First-principles data

HfNbC2 (P-6m2) by PBEsol → mean atomic volume 13.6 Å³/atom
β-GaSe (P6_3/mmc, no. 194), initial space group P63/mmc by r2SCAN+D3(BJ) → mean atomic volume 24.5 Å³/atom; vs experiment: volume 24.13 Å³/atom (diffraction)
SiBr2Cl (C2/m, no. 12), at 2 GPa by GW (G0W0@HSE06) → theoretical E_g^dir 7.023 eV
AuAt (F-43m, no. 216) by PBEsol → bulk modulus K 43 GPa
Y2HfNiCu2Al3 (Amm2) by r2SCAN+rVV10 → formation enthalpy -0.51 eV per atom
ZrMo2Te6 (P-31m, no. 162) by rVV10 (remark: without LO-TO splitting) → highest phonon wavenumber at q = 0 (without LO–TO splitting) 241 cm-1
TiNb2CN2 (Amm2, no. 38) by HSE12s+SOC → mean density of states in a window of roughly ±0.2 eV centred on E_F 0.590 states/eV per atom
TbRu2B2 (I4/mmm, no. 139), -1% uniaxial strain parallel to [110] by HSEsol → mean density of states in a window of roughly ±0.2 eV centred on E_F 0.259 states/eV per atom, spin polarisation of the electronic states near the Fermi level 9.16 %, maximum local spin moment 6.052 Bohr magnetons
Sn2AsS (R-3m, no. 166), -3.6% strain along [11-20], no Poisson relaxation by HISS → mean density of states in a window of roughly ±0.2 eV centred on E_F 0.364 states/eV per atom, ⟨v_F⟩ 8.211 10⁵ m/s, longitudinal stress in uniaxial tension (+) or compression (−) -3.704 GPa
In4NAs2Sb (P3m1, no. 156) by BEEF-vdW → formation enthalpy 0.10 eV per atom
CsK2In2I5 (C2/m, no. 12) by r²SCAN → m_e* 0.59 m0
Ga4PSb3 (R3m, no. 160) by EV93 → mean density of states in a window of roughly ±0.2 eV centred on E_F 0.032 states/eV per atom